Ni8Zn36Ga5 (P-43m): theory against experiment

Volume: expt.: 14.14 Å³/atom (diffraction) | calculated: r²SCAN 13.56 Å³/atom
Density: expt.: 7.6 g/cm³ (cubic, X-ray diffraction) | calculated: r²SCAN 7.93 g/cm³